[optPBE-vdW] intermetallic IrZn8, slab cut parallel to the (100) plane, thickness ≈ 8 Å, indexed as {110} in the underlying cubic cell, Hg substituted for the outermost Zn: computed electronic band gap = 0.0 eV
[DFT-PBEsol] L21 TiCu2Al, Fe substitutional on Ti (Fe_{Ti}), substitution level 1/8: DOS within ~0.4 eV of EF = 0.478 states/eV per atom, spin polarization around the Fermi energy = -5.83 %, net spin magnetic moment per cell = 4.157 μB, maximum local spin moment = 2.801 μB
[DFT-HSE06] intermetallic Mg4GaSn (P4/mmm), (101)-oriented surface, 3.8-Å-thick slab: computed electronic band gap = 0.0 eV
[DFT-HSE06] intermetallic MgTi4Rh5 (P4/mmm): DOS within ~0.2 eV of EF = 0.624 states/eV per atom
[r²SCAN-L] delafossite PtCoO2, Au substitutional on Pt (Au_{Pt}), substitution level 1/7 (remark: doubtful: the average over energy may be far from the value at the Fermi level itself, and can even change the other way): DOS within ~0.4 eV of EF = 0.242 states/eV per atom
[DFT-HSE06] rhombohedral perovskite LaAlO3, W substitutional on Al (W_{Al}), substitution level 1/8 (remark: doubtful: differences from other cells or methods may come from unequal k-meshes, smearings or other settings): maximum local spin moment = 1.498 μB
[DFT-PBEsol] TaFeAs (tantalum iron arsenide) (Pnma), neutral Ta vacancy (V_{Ta}), cell size N_atoms = 24: DOS within ~0.4 eV of EF = 0.730 states/eV per atom
[DFT-r2SCAN] Hf2Mo3Ge4 (hafnium molybdenum germanide) (P2_1/c), (100)-oriented surface, 12.8-Å-thick slab: average nearest-neighbor distance = 2.580 angstrom, film thickness (nucleus to nucleus) = 11.80 angstrom, shortest interatomic contact = 2.482 angstrom
[BEEF-vdW] ZrTaW14 (Cmmm), neutral W vacancy (site 6 of 6), 32-atom cell, from the pure elements (remark: doubtful: it includes the strain energy of another functional's geometry): formation enthalpy = 3.5 eV
[MACE-MPA-0 (machine-learned potential)] ZrNiSi (zirconium nickel silicide) (P4/nmm), Cu substitutional on Ni (Cu_{Ni}), substitution level 1/8: substitution energy = 0.7 eV
[PET-OMat-S (machine-learned potential)] W2IrRh (P4/mmm) (remark: without LO-TO splitting): highest-frequency Γ mode without LO–TO splitting = 187 cm⁻¹
[DFT-HSE06] cubic perovskite SrSiO3, Ir substitutional on Si (Ir_{Si}), substitution level 1/8 (remark: doubtful: the run may have ended in a false, metastable or unconverged electronic or spin state): computed energy separation between the highest filled and lowest empty states = 1.234 eV
[r²SCAN+rVV10] CuInTe2 (I-42d), Hg substituting for Cu, 1 in 10: computed maximum bandgap in the neighbourhood of the Fermi energy = 0.313 eV, computed energy separation between the highest filled and lowest empty states = 0.000 eV; vs experiment: undoped CuInTe2 (I-42d): band gap 1.06 eV
[BEEF-vdW] Ni3GeS4 (I-42m): DOS within ~0.4 eV of EF = 0.765 states/eV per atom
[DFT-r2SCAN] LaCoBN (P4/nmm), Al substitutional on B (Al_{B}), substitution level 1/8: lattice parameter a = 3.740 angstrom, lattice parameter c = 7.519 angstrom, average distance from the dopant site to its nearest neighbor = 1.846 angstrom, volumetric strain based on volume per atom = 3.038 %
[rMGGAC] Ca2CdO3 (calcium cadmium oxide), slab cut parallel to the (001) plane, ~10 Å slab cut parallel to the {110} planes of the cubic parent structure: ionisation energy = 3.4 eV
[DFT-r2SCAN] intermetallic Fe3Co2Pt7Ni2 (P4/mmm): formation enthalpy = -0.2 eV/atom
[DFT-r2SCAN] Rb2MgFeH6 (rubidium magnesium iron hydride) (P-3m1), neutral Fe self-interstitial (Fe_{i}), 60-atom supercell, referenced to the pure elements: formation enthalpy = 3.7 eV
[PET-MAD-S 1.6 (machine-learned potential)] MgTl2Cl4 (magnesium thallium chloride) (C2/m), (100)-oriented surface, 11.6-Å-thick slab: γ_surf = 0.1 J/m2
[PET-MAD-S 1.6 (machine-learned potential)] La3Pd4Ge4 (C2/m), As substituting for Ge (5-fold site), 1 in 12: substitution energy = -0.5 eV
[MACE-MPA-0 (machine-learned potential)] intermetallic CoNi (C2/m), (001)-oriented surface, 11.3-Å-thick slab: γ_surf = 2.3 J/m2
[DFT-r2SCAN] hexagonal InGaO3 (P6_3/mmc): lattice parameter a = 3.321 angstrom, lattice parameter c = 12.04 angstrom; vs experiment: a = 3.31, c = 12.039 Å (diffraction)
[HSEsol] MgSnP (magnesium tin phosphide), slab cut parallel to the (10-11) plane, thickness: approx. 8 Å, indexing: ordered cell, substitution: Pb for outermost Sn: DOS within ~0.2 eV of EF = 0.413 states/eV per atom
[PET-OMAD-S (machine-learned potential)] intermetallic TaW2Mo2 (R-3m), Ti substitutional on W (Ti_{W}), substitution level 1/14: substitution energy = -0.3 eV
[DFT-r2SCAN] ordered Ga0.25Al0.75N (R3m), As substitutional on N (As_{N}) (site 6 of 8), x_As = 4.17%: lattice parameter a = 3.150 angstrom, lattice parameter c = 61.72 angstrom, mean dopant-site bond length (CN = 4) = 2.257 angstrom, volumetric strain based on volume per atom = 3.605 %
[DFT-PBEsol] intermetallic Ti5TaCo4 (P4/mmm), (110)-oriented surface, 8.3-Å-thick slab: DOS within ~0.2 eV of EF = 0.943 states/eV per atom, spin polarization around the Fermi energy = 3.76 %, maximum local spin moment = 0.185 μB
[PET-OMat-S (machine-learned potential)] TaW2MoSe8 (tantalum tungsten molybdenum selenide) (Cm), neutral Se-on-W antisite defect (Se_{W}) (site 2 of 2), 24-atom supercell, referenced to the pure elements (remark: doubtful: it includes the strain energy of another functional's geometry): formation enthalpy = 3.8 eV
[r²SCAN+SOC] BaAg2Ge2 (barium silver germanide) (I4/mmm), (100)-oriented surface, 4.6-Å-thick slab: work function φ = 3.3 eV
[DFT-r2SCAN] Ca2Pd3AgSb4 (calcium palladium silver antimonide) (C222), Co substitutional on Pd (Co_{Pd}) (5-fold site), substitution level 1/9: lattice parameter a = 6.392 angstrom, b lattice parameter = 6.408 angstrom, lattice parameter c = 11.11 angstrom, mean dopant-site bond length (CN = 5) = 2.503 angstrom, volumetric strain based on volume per atom = -1.395 %
[DFT-r2SCAN] intermetallic BaRh2Sn (P6_3/mmc), (10-10)-oriented surface, 3.9-Å-thick slab: work function φ = 2.7 eV
[MACE-MPA-0 (machine-learned potential)] CaY2Se4 (P2/m), Te substituting for Se (5-fold site), 1 in 16: substitution energy = 0.9 eV
[DFT-r2SCAN] Ag2AlBO4 (I-4), (100)-oriented surface, 12.0-Å-thick slab: conduction band minimum below the vacuum level = 4.3 eV